DFT results

cubic double perovskite TaYbBa<sub>2</sub>O<sub>6</sub> | DFT (r2SCAN) | formation energy from the elements: -3.4 eV/atom
Zn<sub>2</sub>OSe (space group I-42d) | DFT (r2SCAN) | formation energy from the elements: -1.1 eV/atom
Ga₂CuAgTe₂Se₂ (space group C2) | r2SCAN+rVV10 | formation energy from the elements: -0.4 eV/atom
LaKTe<sub>2</sub> (space group R-3m) | r2SCAN+rVV10 | formation energy from the elements: -1.7 eV/atom
SnHg<sub>2</sub>SiAs<sub>4</sub> (space group I-4) | r2SCAN+rVV10 | formation energy from the elements: 0.0 eV/atom
SrZnO2 (space group P3121) | DFT (r2SCAN) | formation energy from the elements: -2.3 eV/atom
La<sub>2</sub>Sb (space group I4/mmm) | r2SCAN+rVV10 | formation energy from the elements: -1.1 eV/atom [experimental value: formation enthalpy -293.8 kJ/mol (300 K, direct-reaction isoperibol calorimetry)]
LaCrSbO6 (space group Cc) | r2SCAN+U | formation energy from the elements: -2.5 eV/atom
InSiS<sub>3</sub> (space group P-31m) | r2SCAN+rVV10 | formation energy from the elements: -0.7 eV/atom
YKSiS<sub>4</sub> (space group P2<sub>1</sub>) | DFT (r2SCAN) | formation energy from the elements: -1.6 eV/atom
cesium magnesium tribromide (space group P6<sub>3</sub>/mmc) | r2SCAN+rVV10 | formation energy from the elements: -1.9 eV/atom
V<sub>3</sub>Sr<sub>4</sub>O<sub>10</sub> (space group Immm) | r2SCAN+U | formation energy from the elements: -3.0 eV/atom
BiAg<sub>3</sub>Te<sub>4</sub> (space group C2/m) | r2SCAN+rVV10 | formation energy from the elements: -0.1 eV/atom
BaSbO<sub>2</sub>Cl (space group Cmcm) | DFT (r2SCAN) | formation energy from the elements: -2.3 eV/atom
Ca2TiSn2O8 (space group C2/m) | DFT (r2SCAN) | formation energy from the elements: -2.7 eV/atom
LiCsCl<sub>2</sub> (space group C2/c) | r2SCAN+rVV10 | formation energy from the elements: -2.2 eV/atom